Simulation summary

| Formula | Space group | System | Functional | Result | experiment |
|---|---|---|---|---|---|
| Tl₂YOsO₇ | Cmmm, No. 65 | - | HSE06 | calculated band gap 0.81 eV | - |
| Cs₂Ag₄CdFe₆F₂₆ | Cm, No. 8 | - | HSE06 | calculated band gap 2.19 eV | - |
| Sr₃PbPoTe₃ | Pm-3m, No. 221 | - | r2SCAN+rVV10 | density 5.95 g/cm³; cohesive energy 3.92 eV/atom | - |
| Zr₂Mo₂Si | P4/nmm, No. 129 | - | r2SCAN | density 7.54 g/cm³; energy above competing phases 298 meV/atom; cohesive energy 5.69 eV/atom; states at Fermi level 0.30 per eV per atom | - |
| LiSi₃BO₈ | P1, No. 1 | - | HSE06 | volume 11.6 Å³ per atom | - |
| Zn₃Be₂SiP₂Se₄ | Cm, No. 8 | - | r2SCAN | magnetic moment 0.00 μB per atom | - |
| Ca₂FeMoO₆ | P-1, No. 2 | - | r2SCAN+U | largest atomic moment 3.92 μB; magnetisation 0.40 T; lead of parallel spins over the best other order -68 meV per magnetic atom | Ca2FeMoO6 (P21/c): ordered moment = 4 μB (for Fe, neutron diffraction); Ca2FeMoO6 (monoclinic double perovskite, P21/c): saturation moment per atom = 0.37 μB (ceramic, SQUID magnetometry) |
| CsCN | R3m | (01-12) surface | r2SCAN | surface energy 0.15 J/m² | - |